First-principles data

Cu3AgNi (Imm2), ε_biax = +3% in the (001) plane, all other strains zero by r2SCAN → calculated band-gap energy 0.00 eV
AgCaN (P4_2/mmc) by PBEsol → calculated band-gap energy 0.26 eV
RhIrW2 (Pmm2) by HSE12 → calculated band-gap energy 0.00 eV
FeAlO3 (Amm2) by mBEEF (remark: not the ground state) → calculated band-gap energy 0.30 eV
PdFe (I4_1/amd), (001) plane strained biaxially by +0.5% by HSE06 → calculated band-gap energy 0.00 eV
AuPdCa2 (Fm-3m), (110) plane strained biaxially by +0.5% by PBEsol → calculated band-gap energy 0.00 eV
In2AsN (P4/mmm), at 4 GPa by WC → calculated band-gap energy 0.00 eV
Re3N (P-6m2) by PBEsol → calculated band-gap energy 0.00 eV
Al3GaIn2P6 (P31m) by GW (G0W0@PBEsol) → calculated band-gap energy 2.17 eV
NaNO2 (Imm2) by HSE06 → calculated band-gap energy 4.48 eV; vs expt.: optical gap 3.22 eV (77 K, optical absorption onset)
Al2GaN3 (I-4m2) by GW (G0W0@PBEsol) → calculated band-gap energy 4.59 eV; vs expt.: Al2GaN3 (alloy, P63mc): band gap 4.87 eV (film, optical transmittance and reflectance)
NiLa2Ba (R3m) by HSE06 → calculated band-gap energy 0.00 eV